trigonal Ag<sub>15</sub>Co<sub>15</sub>In<sub>2</sub>Sb<sub>2</sub>O<sub>38</sub> (P3, no. 143) | r2SCAN+U+rVV10 | volume 11 Å^3/atom
monoclinic Li<sub>2</sub>As<sub>7</sub>Te<sub>12</sub> (C2/m, no. 12) | r2SCAN | volume 28 Å^3/atom
CaPbS2 (I41/amd) | r2SCAN+rVV10 | volume 25 Å^3/atom
monoclinic TiV<sub>5</sub>C<sub>6</sub> (C2/m, no. 12) | r2SCAN | volume 9 Å^3/atom
hexagonal CsScO<sub>2</sub> (P6<sub>3</sub>/mmc, no. 194) | r2SCAN | volume 16 Å^3/atom
corundum-type vanadium trioxide (R-3c, no. 167) | SCAN | volume 10 Å^3/atom [lab value: volume = 9.88 Å³/atom (diffraction)]
rhombohedral TlPrTe<sub>2</sub> (R-3m, no. 166) | r2SCAN+rVV10 | volume 37 Å^3/atom
trigonal CsY<sub>2</sub>CuTe<sub>2</sub>Se<sub>2</sub> (P3m1, no. 156) | r2SCAN+rVV10 | volume 30 Å^3/atom
hexagonal ScZr<sub>2</sub>SnN<sub>2</sub> (P6<sub>3</sub>/mmc, no. 194) | r2SCAN | volume 15 Å^3/atom
tetragonal Ca<sub>2</sub>MgCo<sub>2</sub>Si<sub>2</sub> (I4/mmm, no. 139) | r2SCAN+rVV10 | volume 19 Å^3/atom
orthorhombic CaAg<sub>2</sub>Cd<sub>10</sub> (Fmmm, no. 69) | r2SCAN+rVV10 | volume 21 Å^3/atom
monoclinic LaAc<sub>2</sub>GaN<sub>3</sub> (P2<sub>1</sub>, no. 4) | r2SCAN | volume 20 Å^3/atom
ScZrW2MoC5 (Pm) | LDA | volume 11 Å^3/atom
yellow-phase RbSnI3 (Pnma) | r2SCAN+rVV10 | volume 43 Å^3/atom [lab value: volume = 41.84 Å³/atom (diffraction)]
orthorhombic Y<sub>2</sub>Ru<sub>3</sub>Si<sub>3</sub> (Pmmn, no. 59) | r2SCAN | volume 18 Å^3/atom
cubic lithia (Fm-3m, no. 225) | r2SCAN | volume 8 Å^3/atom [lab value: volume = 8.22 Å³/atom (diffraction)]
monoclinic KLuCu<sub>3</sub>Ni<sub>3</sub>(P<sub>2</sub>O<sub>7</sub>)<sub>4</sub> (P2, no. 3) | r2SCAN+U | volume 11 Å^3/atom
MnP-type rhodium monogermanide | r2SCAN | volume 15 Å^3/atom [lab value: volume = 15.01 Å³/atom (diffraction)]
tetragonal TiTa<sub>4</sub>C<sub>5</sub> (I4/m, no. 87) | r2SCAN | volume 11 Å^3/atom
monoclinic Tb<sub>6</sub>Zr<sub>6</sub>N<sub>11</sub> (C2/m, no. 12) | r2SCAN | volume 14 Å^3/atom
tetragonal NaCa<sub>2</sub>Mn<sub>2</sub>(AsO<sub>4</sub>)<sub>3</sub> (I4<sub>1</sub>/acd, no. 142) | r2SCAN+U | volume 12 Å^3/atom
Hf2TiNb4C5 (P-3m1) | r2SCAN | volume 13 Å^3/atom
orthorhombic Y<sub>3</sub>Ge<sub>8</sub> (Immm, no. 71) | r2SCAN | volume 21 Å^3/atom
rhombohedral Ba<sub>2</sub>La<sub>2</sub>Cu<sub>13</sub> (R-3m, no. 166) | r2SCAN | volume 22 Å^3/atom